Task: estimate the PBEsol0 result for Sc2In2P3F3 (C2, no. 5).
Answer: calculated band gap 1.8 eV

Task: estimate the DFT-PBEsol result for MgCdZn2O4 (P3m1).
Answer: calculated band gap 0.5 eV

Task: estimate the r2SCAN+rVV10 result for C20H24N4O10 (P-1, no. 2) (under 1.5 GPa pressure).
Answer: calculated band gap 1.9 eV

Q: What does PBE0@PBE give for Hg3Mg5S7Se (P3m1) (-1% biaxial strain in the (0001) plane)?
A: The calculated band gap is 2.2 eV.

Q: What does DFT-HSE06 give for RbNa2Tl3I6 (C2/m, no. 12)?
A: The calculated band gap is 3.6 eV.

Q: What does DFT-HSE06 give for Ti3Fe4Sn (P4/mmm)?
A: The calculated band gap is 0.0 eV.

Task: estimate the DFT-HSE06 result for Pd4Cu5 (Immm, no. 71).
Answer: calculated band gap 0.0 eV

Q: What does DFT-r2SCAN give for Ba3SrGe2O6 (P-3m1, no. 164)?
A: The calculated band gap is 2.6 eV.

Task: estimate the r2SCAN+rVV10 result for NbZrSTe3 (P3m1, no. 156).
Answer: calculated band gap 0.0 eV

Q: What does rev-vdW-DF2 give for 2H-WTe2 (P63/mmc) (+1.5% uniaxial strain along [11-20])?
A: The calculated band gap is 0.8 eV.
Experimentally, WTe2 (Pmn21) has a band gap of 0.07 eV (nanostructure, 1 layer, micro-focus laser ARPES at 30-40 K).

Q: What does DFT-PBEsol give for Ir3Co (C2/m) (spins 120° spiral)?
A: The calculated band gap is 0.0 eV.

Task: estimate the HISS+SOC result for TaCoSi (R-3m, no. 166).
Answer: calculated band gap 0.7 eV